First-principles data

AlNi2V(1 1 0) (space group Fm-3m, cubic) (4.1 Å thick film) was studied in r2SCAN meta-GGA, where its density of electronic states g(E) within roughly 0.2 eV on either side of the Fermi level equals 0.686 states/eV per atom.
Within vdW-DF3-opt2, SnPt3Sc2(10-10) (space group P-3m1, trigonal) (4.0 Å thick film) (remark: doubtful) is found to have a density of electronic states g(E) within roughly 0.2 eV on either side of the Fermi level of 0.596 states/eV per atom.
Within HSE06 hybrid DFT, zirconium substituting for scandium (site 2 of 3) in Al2InSc3N6 (space group Pm, monoclinic) (1/6 substitution) is found to have a theoretical widest gap in the density of states around EF of 1.841 eV and a theoretical HOMO-LUMO gap of 0.000 eV.
Within r2SCAN meta-GGA, Ag2ClF2 (space group Fddd) is found to have an E_f of -1.04 eV atom⁻¹.
Zirconium substituting for titanium in β-TiAl2O5 (1/6 substitution) was studied in PET-OMat-S+D3(BJ) (machine-learned potential), where its substitution energy E_sub equals -0.58 eV.
Within DFT (PBEsol), ErKTe2 (space group R-3m, rhombohedral) is found to have an a-axis length of 4.416 Å, a cell parameter along the c axis of 24.37 Å, a mass density of 5.586 g/cm^3, a nearest-neighbor distance averaged over all atoms of 3.165 Å and a mean nearest-neighbour (NN) distance of erbium for a coordination number of 6 of 3.060 Å. In the lab, ErKTe2 (R-3m) shows a = 4.41, c = 24.27 Å (diffraction).
ErRbO2 (space group R-3m, rhombohedral) was studied in MS1, where its net spin moment equals 0.75 Bohr magnetons per atom.
Within r2SCAN meta-GGA, PtPd3Rh4O8 (space group R-3m, rhombohedral) is found to have a volume of 12.0 Å³/atom.
Within r2SCAN meta-GGA, Ir4MnV3 (space group Cmmm, orthorhombic) (remark: doubtful) is found to have a density of electronic states g(E) within roughly 0.4 eV on either side of the Fermi level of 0.706 states/eV per atom, a spin polarization ratio near the Fermi energy of -23.09 % and a highest spin moment of any atom of 3.337 Bohr magnetons.
A neutral titanium-on-rhodium antisite defect in RhCrTi2 (space group P4/mmm, tetragonal) (cell size N_atoms = 32) was studied in DFT (PBEsol), where its density of electronic states g(E) within roughly 0.4 eV on either side of the Fermi level equals 0.907 states/eV per atom.
Within DFT (PBEsol), a neutral barium vacancy defect in CuBa2O2F2 (space group I4/mmm, tetragonal) (cell size N_atoms = 35) is found to have a density of electronic states g(E) within roughly 0.4 eV on either side of the Fermi level of 0.359 states/eV per atom.
A neutral antimony vacancy defect in CoZr3Hf3Sb2 (space group P-62m, hexagonal) (cell size N_atoms = 27) was studied in r2SCAN meta-GGA, where its mean radial displacement of the defect's first coordination shell (positive outward) equals -0.018 Å and its maximum atomic displacement in the host lattice equals 0.090 Å.
NaHF2(0 0 1) (space group Pnnm, orthorhombic) (5.2 Å thick film) was studied in HSE06 hybrid DFT, where its film thickness t from the outermost nuclear positions equals 3.390 Å and its shortest interatomic distance d_min equals 1.130 Å.
BiTaNa2O6 (space group R3, rhombohedral) was studied in HSE06 hybrid DFT, where its theoretical widest gap in the density of states around EF equals 2.935 eV and its theoretical HOMO-LUMO gap equals 2.935 eV.
Within DFT-LDA, chlorine substituting for selenium in SnVS3Se (space group Ima2, orthorhombic) (doped with 25% chlorine) is found to have a density of electronic states g(E) within roughly 0.4 eV on either side of the Fermi level of 0.585 states/eV per atom, a spin polarization ratio near the Fermi energy of 41.90 %, a total magnetic moment per cell of 3.789 Bohr magnetons and a highest spin moment of any atom of 1.012 Bohr magnetons.
Within HSE06 hybrid DFT, Al3Fe (space group P4_2/mnm, tetragonal) is found to have an a-axis length of 6.204 Å and a cell parameter along the c axis of 6.265 Å.
Zr4HfCN4(0 1 0) (space group Imm2, orthorhombic) (4.6 Å thick film) was studied in HSE03, where its workfunction equals 2.61 eV.
Within HSE06 hybrid DFT, a neutral gold vacancy defect in Au3RbSi (space group R3, rhombohedral) (cell size N_atoms = 35) is found to have a theoretical HOMO-LUMO gap of 0.000 eV.
A neutral Ta interstitial in TaRu3B (space group Pm-3m) (40-atom cell) was studied in DFT (PBEsol), where its density of electronic states g(E) within roughly 0.4 eV on either side of the Fermi level equals 0.390 states/eV per atom.
Within DFT (PBEsol), Sn substituting for Pb in FrPbF3 (space group R3c) (1 in 6) is found to have a substitution energy E_sub of 0.19 eV.
The (110) surface of VWPd4 (space group P4/mmm) (7.7 Å film) was studied in DFT-LDA (remark: doubtful: it includes the strain energy of another functional's geometry), where its surface energy σ equals 2.69 J/m2.
Within r2SCAN+SOC, hafnium substituting for titanium in Al9NbTi2 (space group I4/mmm, tetragonal) (1/8 substitution) is found to have a density of electronic states g(E) within roughly 0.4 eV on either side of the Fermi level of 0.322 states/eV per atom.
Tin substituting for silicon (5-fold site) in PdBaSi3 (space group I4mm, tetragonal) (1/15 substitution) was studied in r2SCAN meta-GGA, where its substitution energy E_sub equals -0.11 eV.
Within vdW-DF-C09, a neutral tungsten vacancy defect in RuWHfC (space group P-6m2, hexagonal) (32-atom supercell, elemental reference states) (remark: doubtful: it includes the strain energy of another functional's geometry) is found to have a formation energy of 4.02 eV.